{"compound": "LiNbO3-type ZnTiO3", "space_group": "R3c", "system": "Ca substituting for Ti, 1 in 8", "method": "r²SCAN+rVV10", "net spin moment of the cell [μB]": 2, "largest spin moment on one atom [μB]": 0.198}
{"compound": "1T-SiTe2", "method": "rVV10", "remark": "doubtful", "density of states within about 0.4 eV of the Fermi level [states/eV per atom]": 0.498}
{"compound": "MnAs2F12", "system": "isolated sheet", "method": "HSE06 hybrid DFT", "ionization potential [eV]": 10.02}
{"compound": "AlAgO2", "space_group": "I-42d, tetragonal", "method": "r2SCAN meta-GGA", "volume [Å³ per atom]": 12.7, "observed": "AlAgO2 (P63/mmc): volume 11.09 Å³/atom (diffraction)"}
{"compound": "Cu6CaO8", "space_group": "Fm-3m, cubic", "system": "Fe-for-Cu substitution, sublattice concentration 1/24", "method": "r2SCAN meta-GGA", "mean distance from the doped site to its 4 nearest neighbours [Å]": 1.834}
{"compound": "Al2Ni6Y3", "space_group": "Im-3m, cubic", "system": "Zr-for-Y substitution, sublattice concentration 1/12", "method": "GAM", "density of states within about 0.4 eV of the Fermi level [states/eV per atom]": 0.667}
{"compound": "Ni7Pt5Fe2", "space_group": "P4/mmm, tetragonal", "system": "Zn-for-Ni substitution (site 3 of 4), doped with 14.3% zinc", "method": "r2SCAN meta-GGA", "density of states within about 0.4 eV of the Fermi level [states/eV per atom]": 0.790, "spin polarisation near the Fermi level [%]": -58.30, "net spin moment of the cell [μB]": 12.43, "largest spin moment on one atom [μB]": 3.162}
{"compound": "SnHgPb2Se4", "space_group": "P2/m, monoclinic", "method": "r²SCAN-L", "remark": "doubtful: the cells may differ in a second way, such as a distortion that only some of them made, so their differences needn't come from the stated change", "calculated band gap [eV]": 0.00}